DFT results

Formula	Symmetry	System	Method	Remark	Result	observed
LaBiO<sub>3</sub>	R3c, No. 161	at p = 2.5 GPa	DFT-PBE	-	volume 17 Å³/atom	-
L12 Ni<sub>3</sub>Fe	Pm-3m, No. 221	-	optB88-vdW	-	electronic density of states near the Fermi level (within about 0.2 eV) 0.746 states/eV per atom; ⟨v<sub>F</sub>⟩ 3.230 10⁵ m/s; spin polarization near the Fermi level -60.01 %; largest on-site spin moment 2.911 μB	ordered moment = 2.97 μB (Cu3Au type (L1_2), for Fe, 298 K, neutron diffraction and magnetization)
SnReS<sub>2</sub>Te<sub>2</sub>	Imm2, No. 44	-	SevenNet-l3i5 (machine-learned potential)	-	enthalpy of formation -0.3 eV per atom	-
Al<sub>2</sub>V	P6/mmm, No. 191	-	revPBE	-	electronic density of states near the Fermi level (within about 0.2 eV) 0.978 states/eV per atom; ⟨v<sub>F</sub>⟩ 2.285 10⁵ m/s	-
YLa	P-6m2, No. 187	at p = 4 GPa	DFT-PBE	-	volume 32 Å³/atom	-
ZrHfSrBaO<sub>6</sub>	Pmmm, No. 47	-	DFT-PBEsol	-	lattice parameter along the a axis 4.142 angstrom; length of lattice vector b 5.860 angstrom; c lattice constant 5.863 angstrom; mass density 6.893 g/cm^3; nearest-neighbor distance averaged over all atoms 2.236 angstrom	-
Sr3V2O8	R-3m	-	PET-MAD-S 1.6 (machine-learned potential)	-	B<sub>0</sub> 90 GPa	-
Ge<sub>2</sub>SiC	P-6m2, No. 187	at p = 1 GPa	rev-vdW-DF2	without LO-TO splitting	maximum zone-center phonon frequency (no LO-TO splitting) 491 1/cm	-
Sn<sub>4</sub>S<sub>2</sub>SeTe	C2/m, No. 12	-	MACE-MPA-0 (machine-learned potential)	-	arithmetic mean of the Voigt and Reuss shear moduli 18.76 GPa; Young's modulus (Voigt–Reuss–Hill average) 49.73 GPa; ν<sub>H</sub> 0.325; polycrystalline longitudinal sound velocity 3.595 km/s; transverse wave speed c<sub>T</sub> in a polycrystalline solid 1.830 km/s; Debye temperature from elastic constants 202.0 K	-
BiFeCaSrO<sub>6</sub>	F-43m, No. 216	-	DFT-PBEsol	not the ground state	volume 13 Å³/atom	-
zinc oxide	-	-0.8% axial strain in the [1-100] direction	Tersoff (force field)	without LO-TO splitting	maximum zone-center phonon frequency (no LO-TO splitting) 677 1/cm	unstrained ZnO (P63mc): highest zone-centre phonon = 551.7 cm⁻¹ (single crystal, 10 K, inelastic neutron scattering)
AlSn<sub>5</sub>Li<sub>6</sub>	P3m1, No. 156	-	DFT-PBEsol	-	electronic density of states near the Fermi level (within about 0.4 eV) 0.344 states/eV per atom	-